Calculated properties

We ran HSE06 on orthorhombic K2ZnO(O2) (Cmc21, #36) and found that its calculated band gap is 3.87 eV. We ran r2SCAN+U on monoclinic Ag2VO(P2O7) (P21/c, #14) (remark: the magnetic order is undecided) and found that its magnetic moment is 0.04 μB per atom. We ran r²SCAN on monoclinic Nb5N4 (Pm, #6) and found that its volume is 12.1 Å³ per atom. When monoclinic CaCu2O3 (C2/c, #15) is calculated with r2SCANh, the largest atomic moment is 0.66 μB, the magnetisation is 0.00 T and the lead of parallel spins over the best other order is -41 meV per magnetic atom. In experiments on CaCu2O3 (orthorhombic pseudo-ladder, Pmmn), the ordered moment is 0.2 μB (single crystal, for Cu, neutron diffraction). When monoclinic Ta2O5(CO2) (P21/c, #14) is calculated with r2SCAN+rVV10, the calculated least direct gap is 2.68 eV. When monoclinic RuGe2 (C2/m, #12) is calculated with r²SCAN, the density is 8.76 g/cm³, the energy above competing phases is 46 meV/atom, the cohesive energy is 4.91 eV/atom and the states at Fermi level is 0.16 per eV per atom. When tetragonal Zn3Sb2As4 (I4122, #98) is calculated with r2SCAN+rVV10, the magnetic moment is 0.00 μB per atom. We ran GW (G₀W₀@HSE06) on trigonal Na6Cd2O2(O2)3 (P3m1, #156) and found that its calculated band gap is 2.89 eV.